Q: What does vdW-DF-C09 give for a sheet of AuBiAsCl (space group R3m) (4 layers) (remark: doubtful)?
A: The workfunction is 5.13 eV.

Task: estimate the GGA-PBEsol result for an orthorhombic ruthenium diboride(100) slab (slab thickness = 7.1 Å).
Answer: workfunction 4.98 eV

In the lab, Ca2N (R-3m) shows a work function of 2.6 eV (photoemission).
Q: What does GGA-PBEsol give for the (11-20) surface of Ca2N (space group R-3m) (8.9 Å film)?
A: The workfunction is 2.36 eV.

Task: estimate the GGA-PBE result for a C2 Hf5 N3(100) slab (space group #166) (slab thickness = 5.6 Å).
Answer: workfunction 4.89 eV

Task: estimate the GGA-PBE result for a Co1 Fe1(001) slab (space group #74) (slab thickness = 15.9 Å).
Answer: workfunction 4.88 eV

Task: estimate the r²SCAN result for a Be1 Cu1 Ir1 Li1(110) slab (space group #216) (slab thickness = 5.9 Å).
Answer: workfunction 3.87 eV

Task: estimate the GGA-PBEsol result for the (001) surface of eta-AuSn4 (space group Ccce) (6.5 Å film).
Answer: workfunction 4.06 eV

Task: estimate the PBE+D3(BJ) result for a freestanding sheet of Co2 Mn1 O6 (space group #12) (layer count 2).
Answer: workfunction 7.71 eV

Q: What does revPBE give for a film, in (101) orientation, of titanium hydride (about 8 Å thick, with fluorine in place of the outermost hydrogen)?
A: The workfunction is 3.72 eV.

Task: estimate the GGA-PBE result for Sb substituting for Te in a sheet of InTeI (25% Sb) (remark: doubtful).
Answer: workfunction 5.58 eV

Q: What does vdW-DF-cx give for Nb substituting for W in a sheet of WSeTe (1 in 12) (remark: doubtful)?
A: The workfunction is 5.54 eV.

Q: What does LDA give for a calcium copper oxychloride(100) slab (space group #139) (slab thickness = 5.7 Å)?
A: The workfunction is 4.88 eV.

Task: estimate the rev-vdW-DF2 result for a Ga1 In3 Te4(010) slab (space group #2) (slab thickness = 13.9 Å).
Answer: workfunction 4.21 eV

Task: estimate the LDA result for an Al9 Nb2 Ta1(001) slab (space group #71) (slab thickness = 17.2 Å).
Answer: workfunction 4.51 eV

Q: What does GGA-PBEsol give for a Bi1 Pb1 Rh1(010) slab (space group #46) (slab thickness = 10.1 Å)?
A: The workfunction is 3.95 eV.

Task: estimate the rVV10 result for the (0001) surface of TaGe2 (space group P6222) (4.5 Å film).
Answer: workfunction 4.46 eV

Task: estimate the GGA-PBEsol result for the (001) surface of ZrTi4N5 (space group I4/m) (4.3 Å film).
Answer: workfunction 2.57 eV

Q: What does LDA give for a Cd2 S1 Se1(110) slab (space group #123) (slab thickness = 8.3 Å)?
A: The workfunction is 5.35 eV.

Q: What does LDA give for the (10-10) surface of HfZr2N3 (space group P-3m1) (11.1 Å film)?
A: The workfunction is 3.56 eV.

Q: What does SCAN give for the (001) surface of FeSi-type RuSi (space group P213) (4.7 Å film)?
A: The workfunction is 4.60 eV.

Task: estimate the revPBE result for a neutral vacancy on the S sublattice in a sheet of niobium disulfide (36-atom supercell).
Answer: workfunction 5.64 eV

Q: What does GGA-PBEsol give for a Ge1 Si1 Ta1(0001) slab (space group #153) (slab thickness = 8.9 Å)?
A: The workfunction is 4.32 eV.

Task: estimate the GGA-PBE result for an O1 Te1 V1(100) slab (space group #65) (slab thickness = 9.6 Å).
Answer: workfunction 5.02 eV

Task: estimate the LDA result for the (001) surface of Co2C (space group Pnnm) (5.7 Å film).
Answer: workfunction 5.48 eV

Q: What does GGA-PBEsol give for a freestanding sheet of S1 Se1 Ti1?
A: The workfunction is 5.43 eV.

Task: estimate the GGA-PBE result for a film, in (101) orientation, of Ge1 Hf2 (with a thickness of about 8 Å).
Answer: workfunction 3.55 eV

As measured, Pb (Fm-3m) has a work function of 4.3 eV (photoelectric effect).
Task: estimate the LDA result for the (0001) surface of hcp Pb (space group P63/mmc) (11.7 Å film).
Answer: workfunction 4.12 eV

Q: What does GGA-PBE give for an Ir1 Pt1 Si2(010) slab (space group #26) (slab thickness = 6.1 Å)?
A: The workfunction is 3.81 eV.

Q: What does LDA+SOC give for a freestanding sheet of Re1 S4 W1 (space group #8) (layer count 2)?
A: The workfunction is 4.57 eV.

Task: estimate the GGA-PBEsol result for a neutral vacancy on the Ga sublattice in a sheet of gallium selenide (supercell of 36 atoms at an in-plane biaxial strain of +2%).
Answer: workfunction 5.57 eV

Q: What does r²SCAN give for a C2 Co1 Y1(010) slab (space group #38) (slab thickness = 9.0 Å)?
A: The workfunction is 4.07 eV.

Task: estimate the LDA result for a N2 Nb1 Ti1(001) slab (space group #141) (slab thickness = 8.7 Å).
Answer: workfunction 3.24 eV